Within EAM (force field), cubic NiFe2 (Fd-3m, No. 227) is found to have a mean atomic volume of 11.1 Å³ per atom. Within PBEsol, Fe2CoNi (P4/mmm) (-0.5% biaxial strain in the (100) plane) is found to have a mean atomic volume of 11.0 Å³ per atom. PtPd5Si3 (Amm2) was studied in PBEsol, where its mean atomic volume equals 14.0 Å³ per atom. rhombohedral HgCdSe2 (R3m, No. 160) was studied in r2SCAN, where its mean atomic volume equals 29.3 Å³ per atom. orthorhombic Si2CN4 (Aea2, No. 41) (+1.2% biaxial strain in the (001) plane) was studied in PBE, where its mean atomic volume equals 13.8 Å³ per atom. rutile-type ZrO2 (P42/mnm) (+1.2% biaxial strain in the (100) plane) was studied in PBE, where its mean atomic volume equals 13.2 Å³ per atom. In the lab, unstrained ZrO2 (P21/c) shows a volume of 11.73 Å³/atom (298 K, diffraction). hexagonal Sn6Mn6Y (P6/mmm, No. 191) (+1.2% uniaxial strain along [0001]) was studied in PBE, where its mean atomic volume equals 18.0 Å³ per atom. cubic PbGe (F-43m, No. 216) (+1.5% biaxial strain in the (110) plane) was studied in PBE, where its mean atomic volume equals 33.9 Å³ per atom. orthorhombic TaBiBa2O6 (Pmm2, No. 25) (+3% biaxial strain in the (001) plane) was studied in PET-OMAD-S (machine-learned potential), where its mean atomic volume equals 17.2 Å³ per atom. orthorhombic Sn2InHfBa (Cmmm, No. 65) was studied in PET-OMAD-S (machine-learned potential), where its mean atomic volume equals 28.3 Å³ per atom. rhombohedral CrHfNO (R3m, No. 160) was studied in PBE, where its mean atomic volume equals 10.5 Å³ per atom. hexagonal Co2PI (P-6m2, No. 187) was studied in revPBE, where its mean atomic volume equals 16.3 Å³ per atom. Within PBE, MnWF6 (R-3) (+0.8% biaxial strain in the (0001) plane) is found to have a mean atomic volume of 16.6 Å³ per atom. wurtzite AlAs (P63mc) was studied in CHGNet 0.3.0 (machine-learned potential), where its mean atomic volume equals 23.6 Å³ per atom. In the lab, AlAs (F-43m) shows a volume of 22.67 Å³/atom (diffraction). Within r2SCAN, Al2GaNSb2 (P3m1) is found to have a mean atomic volume of 23.1 Å³ per atom. orthorhombic Sn2YKO6 (Amm2, No. 38) (started as Amm2) was studied in PBEsol, where its mean atomic volume equals 13.2 Å³ per atom. CoSnSb2 (R3m) was studied in PET-OMat-S (machine-learned potential), where its mean atomic volume equals 28.8 Å³ per atom. Within LDA, tetragonal Cu2Ag2PF (P4mm, No. 99) (at 10 GPa) is found to have a mean atomic volume of 12.6 Å³ per atom. Within PET-OMAD-S (machine-learned potential), monoclinic Pb3Sn2Si3 (Pm, No. 6) (at 1.5 GPa) (remark: doubtful: it relaxed to a cell whose proportions differ from the given one's by over 8%) is found to have a mean atomic volume of 29.5 Å³ per atom. Within PBEsol, orthorhombic ZrSiO4 (Cmmm, No. 65) is found to have a mean atomic volume of 10.3 Å³ per atom. As measured, ZrSiO4 (I41/amd) has a volume of 10.99 Å³/atom (diffraction). AuBiPF (P3m1) was studied in PBE+D3(BJ), where its mean atomic volume equals 22.7 Å³ per atom. Within MACE-MPA-0 (machine-learned potential), tetragonal TiHf3CN3 (P4mm, No. 99) (+2% biaxial strain in the (110) plane) is found to have a mean atomic volume of 11.7 Å³ per atom. Within PET-OMat-S+D3(BJ) (machine-learned potential), zinc-blende GaN (F-43m) (at 4 GPa) is found to have a mean atomic volume of 11.3 Å³ per atom. In experiments on GaN (P63mc) at ambient pressure, the volume is 11.52 Å³/atom (diffraction). tetragonal Bi2AuTl (P4/mmm, No. 123) was studied in PBEsol, where its mean atomic volume equals 26.1 Å³ per atom.